formula & symmetry & system & theory & calculated VBM–CBM gap [eV] & experiment \\
\hline
BiSbSe2Te & R3m & +0.75% biaxial strain in the (0001) plane & LDA (VWN) & 0.2 & unstrained BiSbSe2Te (alloy, R-3m): band gap = 0.16 eV (300 K, onset of infrared transmittance) \\
B6AlSb7 & Cm, No. 8 & ε_[100] = +1.2%, uniaxial & PBE & 0.2 & - \\
Co4InTl & P-6m2, No. 187 & at p = 4 GPa & r2SCAN & 0.0 & - \\
TiSiO4 & Cmmm, No. 65 & - & GW (G0W0@PBE) & 2.9 & - \\
ordered ReS0.5Se1.5 & P3m1, No. 156 & - & LDA & 0.0 & - \\
Cd5ZnSSe5 & Cm & +2.4% uniaxial strain along [010] & LAK & 1.5 & - \\
Rb4TiSe4 & P-43m, No. 215 & - & PBE & 2.2 & - \\
CsLiCdF4 & P4/mmm, No. 123 & at the lattice parameters of CsLiCoF4 & LDA+U & 3.0 & - \\
HfZrO4 & P-4m2 & +1% uniaxial strain along [110] & vdW-DF2 & 4.0 & - \\
ordered Ga0.5Al0.5Sb0.375As0.625 & Pm, No. 6 & - & HSEsol & 0.9 & - \\
ordered MgI1.25Br0.75 & - & free-standing 2D crystal & HSE06@PBE & 4.7 & - \\
A15 V3Au & Pm-3n & - & PBEsol & 0.0 & band gap = 0 eV (A15, a metal, no gap) \\
ordered Mg0.5Hg0.5S & P-4m2, No. 115 & - & HSE06@PBE & 2.1 & - \\
In2B3N3P2 & Cm, No. 8 & at p = 5 GPa & r2SCAN & 0.8 & - \\
BiSbSe2Br2 & P21/m & - & PBE & 1.2 & - \\
TaReS2Te2 & P3m1, No. 156 & +0.75% (0001) biaxial strain & PBE+D3(BJ) & 0.0 & - \\
GeSc2Se2Te2 & R3m, No. 160 & +3% (0001) biaxial strain & LDA & 0.0 & - \\
PtCuSn2 & P-3m1, No. 164 & +0.8% (0001) biaxial strain & PBE & 0.0 & - \\
InGaAsP & Cm & - & HSE06@PBE & 0.8 & - \\
IrSbS & Pmn21, No. 31 & - & r2SCAN & 0.8 & - \\
LiBiF6 & R-3 & - & WC & 3.1 & - \\
ZnS & P63mc, No. 186 & (0001)-plane biaxial strain: +1.6%, cell clamped out of plane & r2SCAN & 2.5 & unstrained ZnS (zincblende, F-43m): band gap = 3.54 eV (300 K, direct) \\
TiO2 (anatase) & - & +1.2% (001) biaxial strain & r2SCAN & 2.4 & unstrained TiO2 (anatase, I41/amd): band gap = 3.2 eV \\
GeSiN2O & Cc, No. 9 & +3% (001) biaxial strain & PBE0@PBE & 5.4 & - \\
rock-salt TlBr & Fm-3m & on the lattice of TlI & PBEsol0 & 3.7 & unstrained TlBr (CsCl type, Pm-3m): band gap = 2.7 eV (approximate) \\
In5Cl9 & R-3c, No. 167 & - & HSE06@PBE & 3.6 & - \\
NaTa2S4 & - & sheet & PBE & 0.0 & - \\
CdPb5O6 & - & sheet, on the lattice of CdSn5O6 & PBE & 2.1 & - \\
PtCuAl3 & P3m1, No. 156 & +1% (0001) biaxial strain & r2SCAN & 0.0 & - \\
AlAs & - & - & GW (G0W0@PBE) & 2.1 & band gap = 2.15 eV (300 K) \\
InGa2ScN4 & P3m1 & +1% uniaxial strain along [0001] & HSEsol & 2.2 & - \\
GaBP2 & P-4m2 & - & PBEsol & 0.2 & - \\